Computed values

Crystal & Symmetry & Case & expt. & Functional & Remark & Result \\
\hline
Fe$_{3}$CoSi$_{4}$ & R3, #146 & +1.2% equibiaxial strain in (0001) & - & PBEsol+DMFT & - & calculated bandgap energy 0.00 eV \\
WCl$_{6}$ (tungsten hexachloride) & P-31m, #162 & - & - & HSE06 & - & calculated direct band gap 2.549 eV \\
Hf$_{3}$Ti$_{3}$CoSeS & P-6, #174 & -1.6% equibiaxial strain in (0001) & - & r²SCAN+SOC & - & N(E) within ~0.2 eV of E$_{F}$ 0.597 states/eV per atom; avg. in-plane stress (+ = tension) -4.166 GPa \\
SrB$_{2}$S$_{4}$ & I4/m, #87 & - & - & PBEsol+D3 & - & structural energy difference relative to the R-3 form -17.25 meV atom⁻¹ \\
Cs$_{2}$NaLi$_{2}$Br$_{5}$ & P1, #1 & +3% [100] uniaxial strain, lateral dimensions fixed & - & r²SCAN & - & conduction-band effective mass 0.40 m0 \\
n = 3 Ruddlesden–Popper Sr$_{4}$Ti$_{3}$O$_{10}$ & - & - & - & M06-2X & - & calculated direct band gap 7.099 eV \\
YAgCuPb & F-43m, #216 & - & - & WC & - & formation energy -0.25 eV per atom \\
YGa & Cmcm, #63 & -1% uniaxial deformation along [100] & - & HSE12s & - & N(E) within ~0.2 eV of E$_{F}$ 0.689 states/eV per atom; mean carrier speed at the Fermi energy 3.404 10⁵ m/s; energy relative to the unstrained structure 0.740 meV atom⁻¹; uniaxial stress (+ tensile, − compressive) -0.945 GPa \\
MgZnNa$_{4}$Si$_{2}$Se$_{8}$ & Amm2, #38 & 2 GPa & - & mBJ & doubtful & directionally averaged hole effective mass (harmonic mean) 1.199 m0 \\
Ti2SiSbTe2 & P-4m2, #115 & - & - & rVV10 & - & elastic stiffness constant C$_{33}$ 111.4 GPa; elastic stiffness constant C$_{44}$ 48.45 GPa; ν (Hill average) 0.268 \\
Zr2BN & Cmcm & - & - & MS1 & - & formation energy -1.27 eV per atom \\
C7H5NO5 & P-1 & -1.6% biaxial strain in the (100) plane & - & DD-r²SCANH & - & calculated bandgap energy 5.11 eV \\
SrPbMo$_{2}$O$_{8}$ & I-4, #82 & +1.6% uniaxial deformation along [001] & - & MACE-MPA-0 (machine-learned potential) & - & volume per atom 15.7 Å3/atom \\
SnS (tin(II) sulfide) & Imm2, #44 & +2% uniaxial deformation along [001] & unstrained SnS (Pnma): volume 24.19 Å³/atom (diffraction) & rev-vdW-DF2 & - & volume per atom 24.8 Å3/atom \\
In2Si2O7 & Fd-3m & at 5 GPa & - & HSE06 & - & calculated direct band gap 4.471 eV \\
NbSeTe & - & sheet, on the lattice of MoSeTe & - & PBEsol & - & calculated bandgap energy 0.00 eV \\